Compound; Space group; Case; experiment; Functional; Remark; Calculated VBM–CBM gap [eV]
tetragonal Pd4Se; P-421c; biaxially strained by +0.5% in the (001) plane; unstrained Pd4Se (P-421c): band gap 0 eV (a metal, no gap); DFT (PBE); -; 0.0
monoclinic In8P3As5; Pm; ordered, space group Pm, 46% unlike pairs; -; hybrid DFT (HSE06); -; 0.7
rhombohedral KLiTa2S6; R3; -; -; PBE0@PBE; -; 2.0
tetragonal InGaTe2; I4/mcm; pressure: 4 GPa, input structure: P4/ncc; -; DFT (PBEsol); -; 0.0
rock-salt ZrN; Fm-3m; +4.5% biaxial strain in the (110) plane, other dimensions held; unstrained ZrN (NaCl type, Fm-3m): band gap 0 eV (a metal, no gap); DFT (LDA); -; 0.0
orthorhombic NaLaTi2O6; Amm2; biaxially strained by +2.4% in the (010) plane; -; DFT (LDA); -; 2.1
orthorhombic MgZn7O8; Amm2; -; -; AM05; -; 1.1
tetragonal HfZrO4; P-4m2; biaxially strained by -3% in the (001) plane; -; GW (G₀W₀@PBE); -; 6.0
orthorhombic WSnS4; Cmmm; -; -; DFT (PBE); -; 0.0
trigonal Zn2PCl; P3m1; biaxially strained by +0.75% in the (0001) plane; -; rSCAN; -; 0.0
tetragonal HfGeO4; P-4m2; -; -; BLYP; -; 0.5
trigonal GaAl2SbAs2; P3m1; -; -; hybrid DFT (HSE06); -; 0.6
orthorhombic CaCo2O4; Cmcm; biaxially strained by -2.25% in the (001) plane; -; DFT (LDA); doubtful: the gap is so narrow that the bands may be crossed or inverted; 0.1
SiGe; Pmma; -2.4% uniaxial strain along [001]; Si0.5Ge0.5 (alloy, amorphous): optical gap 1.43 eV (film, hydrogenated a-Si,Ge:H, about 50 at.% Ge, magnetron sputtered, Tauc plot); DFT (LDA); -; 0.3
cubic BN; F-43m; +3% uniaxial deformation along [111], cell otherwise fixed; unstrained BN (cubic, F-43m): band gap 6.5 eV (300 K); GW (G₀W₀@LDA); -; 6.2
Ga3AlAs4; I-42m; -; Ga0.75Al0.25As (alloy, F-43m): band gap 1.81 eV (film, 300 K, direct, reflectivity); SCAN; -; 1.1
MgCl2; -; two-dimensional structure; -; DFT (r2SCAN); -; 7.0
Janus SnSSe; -; P = 1 GPa; SnSSe (alloy, P-3m1): band gap 1.59 eV (nanostructure, diffuse reflectance); DFT (LDA); -; 0.4
trigonal Be2Zn2S3Se; P3m1; -; -; DFT (PBE); -; 2.1
cubic KCdCl3; Pm-3m; -; -; r2SCAN0; -; 4.4
AlBN2; C2/m; -; -; DFT (LDA); -; 2.9
InGaAs2; P3m1; -1.6% biaxial strain in the (0001) plane; Ga0.5In0.5As (alloy): band gap 0.8 eV (polycrystal, 100 K, direct, n = 5e16 to 2.5e18 cm-3, photoconductivity); PBE0; -; 1.0
tetragonal SnHfO4; P-421m; -3% [110] uniaxial strain; -; HSE06@PBE; -; 4.6
orthorhombic AlInAsSb; Pmm2; in the AlInPSb lattice; -; HSEsol; -; 0.9